Simulation summary

Formula & Space group & Case & experiment & Theory & Remark & Result \\
\hline
Ac6OsO12 & R-3 & - & - & DFT-r2SCAN & - & formation energy -3.13 eV/atom \\
IrGa₁₅Bi₈P₈ & No. 5 & - & - & r2SCAN+rVV10 & - & magnetic moment 0.00 μB/atom \\
ZrNb₂Te₆ & No. 162 & (0001) slab & - & rev-vdW-DF2 & - & work function 4.92 eV \\
MgZr₃N₄ & No. 139 & (001) slab & - & r2SCAN+rVV10 & - & surface energy 1.72 J/m2 \\
elpasolite Cs₂AgBiCl₆ & - & - & - & DFT-HSE06 & - & computed least direct gap 3.81 eV \\
Sr3Ga2As4 & C2/c & light: sun, lifetime: 1, gap: HSE06, bands: semilocal & - & a photovoltaic cell's simulation (drift-diffusion, with HSE06's gap and AMSET on r2SCAN's bands) & - & cell efficiency in sunlight 12.1 %; open-circuit voltage in sunlight 0.65 V; short-circuit current per watt in sunlight 256 mA/W; fill factor in sunlight 73 % \\
MgAl₂C₂ & No. 156 & - & - & DFT-r2SCAN & - & magnetic moment 0.00 μB/atom \\
CsGaO₂ & No. 227 & - & - & DFT-HSE06 & - & formation energy -1.80 eV/atom \\
LaSeF & No. 194 & neutral V_La & - & DFT-r2SCAN & - & change of the net moment by a vacancy 2.44 μB \\
Ni2O3 & R-3c & (0001) surface & - & DFT-r2SCAN & - & ionization potential 5.39 eV \\
Al2W3O12 & Pbcn & no spin & Al2W3O12 (Pbcn): density = 5080 kg/m³, or 5.08 g/cm³ & DFT-r2SCAN & - & density 5.06 g/cm³; cohesive energy 6.43 eV/atom \\
Y4CoGa12 & Im-3m & temperature: 1200 & - & PET-MAD & - & difference between the largest and the smallest expansion along the cell's axes, from 300 K to 1200 K, in dynamics under a universal potential 0.0 10⁻⁶/K \\
Ag₇PbCr₈Hf₈S₃₂ & No. 42 & - & - & DFT-HSE06 & - & computed band gap 0.00 eV \\
Sn₃(P₂O₇)₂ & No. 14 & - & - & DFT-HSE06 & - & volume 15.0 Å³/atom \\
Mo₂Ni₆P₃ & No. 59 & - & - & DFT-r2SCAN & - & magnetic moment 0.00 μB/atom \\
Sr₂CaRh & No. 62 & - & - & DFT-r2SCAN & - & computed band gap 0.00 eV \\
Ni & No. 225 & (100) slab, non-spin-polarized & work function = 5.22 eV ((100) face, photoelectric) & DFT-r2SCAN & - & work function 5.05 eV \\
ordered Hf₀.₅Zr₀.₅Tc & No. 225 & (110) slab & - & DFT-r2SCAN & - & work function 4.35 eV \\
Bi₂Sn₂Te₅ & No. 164 & - & - & DFT-HSE06 & - & computed least direct gap 0.70 eV; computed band gap with spin-orbit coupling 0.00 eV \\
rocksalt ZnO & - & Hᵢ & - & a hydrogen-like model (on r2SCAN's band mass) & a hydrogen-like estimate & defect's donor level, below the conduction-band bottom 0.01 eV; defect's deepest level, from the nearer band edge 0.01 eV \\
Na₂TeO₄ & No. 60 & (130) slab & - & DFT-r2SCAN & - & surface energy 0.63 J/m2 \\
AgSn₄Se₈ & No. 166 & - & - & r2SCAN+rVV10 & - & density 5.98 g/cm³; energy above competing phases 2 meV/atom; cohesive energy 3.39 eV/atom; states at Fermi level 0.15 per eV per atom \\
Hf3NiGe3 & C2/m & (20-1) surface & - & DFT-r2SCAN & - & adsorption energy of F by r2SCAN -1.639 eV \\
Cu4P3Se4 & P-1 & - & - & an optimally tuned hybrid (PBE-based) & - & tuned share of exact exchange at short range 25.6 %; spread of the Wannier function that it's tuned on 0.65 Å² \\
ordered Mg₀.₅Zn₀.₅S & No. 115 & (112) slab & - & the study of adsorption in HSE06 (starting from r2SCAN+rVV10's structures) & - & adsorption energy of O by HSE06 1.62 eV; adsorption energy of S by HSE06 0.76 eV; adsorption energy of O less that of S by HSE06 0.85 eV \\
CdGaSbTe & No. 160 & - & - & r2SCAN with spin-orbit coupling & - & band gap by r2SCAN with spin-orbit coupling 0.26 eV \\
Hf₂InC MAX phase & No. 194 & (0001) slab & - & r2SCAN+rVV10 & - & surface energy 2.07 J/m2 \\
ScMn2B2 & I4/mmm & - & - & DFT-r2SCAN & - & formation energy -0.49 eV/atom \\
monoclinic FeAsO₄ & No. 14 & (010) slab & - & r2SCAN+U & - & surface energy 0.79 J/m2 \\
NdPd₂Ge & No. 62 & (201) slab & - & DFT-r2SCAN & - & adsorption energy of whole H2S in r2SCAN -0.75 eV \\
Ti₃SnC₂ MAX phase & - & - & - & DFT-r2SCAN & - & formation energy -0.89 eV/atom \\
MnGaAl2 & I4/mmm & (101) surface & - & DFT-r2SCAN & - & work function 4.34 eV \\